Computed values

We ran r²SCAN+rVV10 on Re3Se4Te (P-1) and found that its net magnetization is 0.00 Bohr magnetons per atom.
When InP (dopant: Zn, doping density: 10^17.05/cm³, growth: 800 °C at anion share 0.7) is calculated with VASP (PBEsol), the log₁₀ of the hole density in cm⁻³ is 17.03, the log₁₀(compensating charge density/cm⁻³) is 14.62, the log10 of the solid solubility limit in atoms/cm³ is 19.32 and the chemical-potential supersaturation is -0.611 eV.
When Ir4K3Sn4 (I-43m) is calculated with r²SCAN+rVV10, the ρ_calc is 8.50 g/cm^3, the signed distance to the hull of all other phases (positive above) is 72 meV atom⁻¹, the crystal binding energy relative to isolated atoms is 4.46 eV/atom and the DOS at E_F is 0.64 per eV per atom.
We ran HSE (33% exact exchange) defect energies in mass action on GaSb, doped with 10^20.1 cm⁻³ Zn, grown at 700 °C with anion share 0.8 and 10^−1 bar of hydrogen, annealed at 400 °C and found that its log₁₀ of the hole density in cm⁻³ is 20.10, its log10 of the solid solubility limit in atoms/cm³ is 20.58 and its chemical-potential supersaturation is -0.292 eV.
We ran DFT (r2SCAN) on the (114) surface of YbNi2B2C (I4/mmm) (no spin) and found that its surface energy per unit area is 2.14 J/m².
We ran r²SCAN+rVV10 on chromium(II) chloride (C2/m) and found that its atomic volume is 22.4 Å^3/atom. Measurements on CrCl2 (Pnnm) find a volume of 22.88 Å³/atom (diffraction).
We ran DFT-PBE on the S-bridged Si dimer terminated by H (left) and OCH3 (right) at a strain of +2% and found that its strain plus steric repulsion energy is 0.04 eV per dimer and its ionization energy (IE) is 4.32 eV.
We ran LDA against the same structure on GeNiTi (Pnma) (compare: structure) and found that its relative energy ΔE_LDA with respect to the trial's reported lower-energy structure is 9 meV atom⁻¹.
We ran DFT-PBEsol on AuSiY (P63mc) and found that its atomic volume is 19.9 Å^3/atom. Measurements on AuSiY (P63mc) find a volume of 20.03 Å³/atom (diffraction).
We ran r²SCAN+rVV10 on I6Li3Lu (C2) and found that its atomic volume is 32.3 Å^3/atom.
When GeRhYb (Pnma) is calculated with DFT (r2SCAN), the formation enthalpy is -0.92 eV/atom.
We ran DFT-PBE on Ba4Cu2S3 (P-3m1) and found that its atomic volume is 30.6 Å^3/atom.